LuIrF6 (space group R-3) was studied in TM (remark: doubtful), where its effective mass of electrons equals 1.40 m_e.
Pd<sub>2</sub>AuIn<sub>4</sub> (space group C2/m, monoclinic) was studied in hybrid DFT (HSE06), where its average volume per atom equals 21.8 Å³/atom.
Within PET-OMat-S (machine-learned potential), MgZn4SSe4 (space group R3m) (at 1.5 GPa) is found to have an average volume per atom of 23.0 Å³/atom.
Within hybrid DFT (HSE06), α-Zn<sub>2</sub>V<sub>2</sub>O<sub>7</sub> (space group C2/c, monoclinic) (+3% biaxial strain in the (001) plane) is found to have a calculated lowest direct bandgap of 4.242 eV.
Within DFT (r2SCAN), AlInGaBAs4 (space group Pm) (at 6 GPa) (remark: without LO-TO splitting) is found to have a highest-frequency Γ mode without LO–TO splitting of 609 cm-1.
In experiments on GeTe (R3m), a = 4.156, c = 10.663 Å (rhombohedral) and the density is 6.14 g/cm³. Within DFT (PBEsol), alpha-GeTe (space group R3m) is found to have a lattice constant a of 4.162 Å, a c-axis length of 10.49 Å, a crystallographic density D<sub>x</sub> of 6.341 g/cc, an avg. NN distance r<sub>NN</sub> of 2.826 Å and an average bond length from Ge to its 6 closest atoms of 2.979 Å.
Within PET-OMAD-S (machine-learned potential), Sn2CSi (space group R3m) is found to have a lowest zone-center optical phonon frequency (negative if imaginary) of -53.48 cm-1.
CsKAg<sub>2</sub>O<sub>4</sub> (space group C2, monoclinic) (-1% biaxial strain in the (001) plane) was studied in SevenNet-l3i5 (machine-learned potential), where its total energy per atom referenced to zero strain equals 0.634 meV per atom and its mean in-plane normal stress in the tension-positive convention equals -0.439 GPa.
Y<sub>2</sub>GeSi<sub>2</sub> (space group Immm, orthorhombic) was studied in r²SCAN+D3(BJ)-ATM, where its average volume per atom equals 20.5 Å³/atom.
CsCa<sub>4</sub>As<sub>3</sub> (space group P4/mmm, tetragonal) was studied in DFT (PBEsol), where its enthalpy of formation equals -0.91 eV atom⁻¹.
Within DFT (PBEsol), Ba<sub>3</sub>OS<sub>2</sub> (space group P-3m1, trigonal) (remark: without LO-TO splitting) is found to have a highest-frequency Γ mode without LO–TO splitting of 295 cm-1.
Within DFT (r2SCAN), Sc<sub>3</sub>VN<sub>4</sub> (space group Cmmm, orthorhombic) is found to have a magnetic moment per atom of 0.20 μB per atom.
Within HSE12s+SOC, PtTiNb<sub>2</sub>S<sub>8</sub> (space group P3m1, trigonal) (+1.2% biaxial strain in the (0001) plane) is found to have a DOS within ~0.4 eV of E<sub>F</sub> of 0.318 states/eV per atom.
Zn<sub>2</sub>In (space group Pmmn, orthorhombic) was studied in hybrid DFT (HSE06), where its DOS within ~0.2 eV of E<sub>F</sub> equals 0.324 states/eV per atom.
Ag2Cu (space group I4/mcm) was studied in DFT (r2SCAN), where its lowest zone-center optical phonon frequency (negative if imaginary) equals 54.91 cm-1.
Rb<sub>4</sub>AuBr<sub>3</sub> (space group Cmmm, orthorhombic) was studied in TASK, where its effective mass of electrons equals 1.03 m_e.
Within hybrid DFT (HSE06), SrGaAlTe<sub>4</sub> (space group P4/nbm, tetragonal) is found to have a calculated lowest direct bandgap of 1.425 eV, a direction-averaged hole mass m<sub>h</sub> (harmonic mean) of 0.281 m_e, a Voigt–Reuss–Hill shear modulus of 15.55 GPa, a Young's modulus (Voigt–Reuss–Hill average) of 38.57 GPa, an elastic modulus C<sub>11</sub> of 37.24 GPa and an elastic modulus C<sub>12</sub> of 17.46 GPa.
Within PET-OMat-S (machine-learned potential), Cu<sub>2</sub>GeS<sub>4</sub> (space group I-42m, tetragonal) is found to have an enthalpy of formation of -0.21 eV atom⁻¹.
Within MS-B86bl, MgPbSSe (space group P4/mmm, tetragonal) is found to have an enthalpy of formation of -0.73 eV atom⁻¹.
Within DFT (PBEsol), Mg2CdZn2S5 (space group I-4m2) is found to have an average volume per atom of 21.6 Å³/atom.
Within SevenNet-0 (machine-learned potential), Nb11Ru (space group Immm) is found to have an enthalpy of formation of -0.06 eV atom⁻¹.
Within DFT (PBEsol), Pd<sub>2</sub>AgGa (space group P4/mmm, tetragonal) is found to have an elastic modulus C<sub>13</sub> of 140.2 GPa, an elastic modulus C<sub>33</sub> of 189.6 GPa, an elastic modulus C<sub>44</sub> of 74.34 GPa, a Drude ħω_p (rms average over x, y and z) of 6.701 eV, an unscreened plasma energy in the basal plane of 6.148 eV and a free-carrier plasma energy in the c direction of 7.689 eV.
Pt<sub>2</sub>S<sub>3</sub>Te (space group P3m1, trigonal) was studied in HSE06+D3(BJ) (remark: doubtful: it relaxed to a cell whose proportions differ from the given one's by over 8%), where its lowest zone-center optical phonon frequency (negative if imaginary) equals 50.77 cm-1.
Within DFT (r2SCAN), Pt<sub>5</sub>In (space group C2/m, monoclinic) is found to have a lattice constant a of 4.883 Å, a length of lattice vector b of 8.560 Å, a c-axis length of 4.844 Å, a crystallographic density D<sub>x</sub> of 18.96 g/cc, an avg. NN distance r<sub>NN</sub> of 2.804 Å and an average bond length from In to its 12 closest atoms of 2.828 Å.